Computed values

As measured, C (R-3m) has a volume of 9.95 Å³/atom (diffraction). r2SCAN+rVV10 predicts that rhombohedral C60 polymer (carbon) has a volume of 9.9 Å³ per atom.

DFT-r2SCAN gives BaLaBi (I4/mmm) a volume of 40.3 Å³ per atom.

Experiment gives AlAs (F-43m) a volume of 22.67 Å³/atom (diffraction). r2SCAN+rVV10 gives zinc-blende AlAs (F-43m) a volume of 22.7 Å³ per atom.

r2SCAN+U gives Fe₂Al₄O₉ (P3̄c1) a volume of 9.1 Å³ per atom.

r2SCAN+rVV10 gives Li₃YIn₄ (R3̄m) a volume of 21.1 Å³ per atom.

DFT-r2SCAN gives CaSiTeO6 (P312) a volume of 11.8 Å³ per atom.

rev-vdW-DF2 predicts that InAsTe₃ (P2₁/m) has a volume of 30.0 Å³ per atom.

DFT-r2SCAN gives KPbBP₂O₈ (Cc) a volume of 13.9 Å³ per atom.